Computed values

Within DFT (r2SCAN), antiperovskite Ce3InC is found to have a cell volume per atom of 25.7 Å3/atom. Measurements on Ce3InC (Pm-3m) find a volume of 26.87 Å³/atom (diffraction).

Within r²SCAN+rVV10, PtAu2In2Bi2 (C2/m) is found to have a bulk modulus B0 of 88 GPa.